Computed values

## rutile germanium dioxide
GAM results
average high-frequency dielectric constant: 4.131
directionally averaged long-wavelength refractive index: 2.032
birefringence (ne − no): 0.074
measured: electronic permittivity = 4.4 (along c), refractive index = 2.05 (tetragonal, rutile); GeO2 (hexagonal, P3121): size of the birefringence = 0.04

## CsIrTe₂ (R3̄m), uniaxial strain ∥ [0001]: +2.25%, transverse dimensions constant
r²SCAN+D3(BJ)-ATM results
remark: doubtful
average high-frequency dielectric constant: 10.75
directionally averaged long-wavelength refractive index: 3.278

## SiO2 (P6322), +1.12% shear strain between [11-20] and [1-100]
r²SCAN+D4 results
remark: doubtful: the cells may differ in a second way, such as a distortion that only some of them made, so their differences needn't come from the stated change
average high-frequency dielectric constant: 2.104
measured: unstrained SiO2 (amorphous): electronic permittivity = 2.13 (293 K, square of refractive index)

## monoclinic Cu₂S₃Si (Cc), uniaxial strain ε = +2.4% along [001]
PBEsol results
remark: doubtful
average high-frequency dielectric constant: 9.642
directionally averaged long-wavelength refractive index: 3.105

## BaLi₂Se₂SnTe₂ (Fmm2)
PBEsol results
remark: doubtful
average high-frequency dielectric constant: 7.201
directionally averaged long-wavelength refractive index: 2.683

## AgBSe₂ (Cc), at 4 gigapascals
PBEsol results
remark: doubtful
average high-frequency dielectric constant: 11.38
directionally averaged long-wavelength refractive index: 3.373

## NaRhSe₂ (R3̄m), fixed NaRhS₂ cell
LDA results
remark: doubtful
average high-frequency dielectric constant: 15.48
directionally averaged long-wavelength refractive index: 3.935

## CuNbO₃ (C2/m), (001) in-plane biaxial strain of +2.4%, no out-of-plane cell relaxation
r²SCAN+D3(BJ) results
remark: doubtful
average high-frequency dielectric constant: 5.702
directionally averaged long-wavelength refractive index: 2.388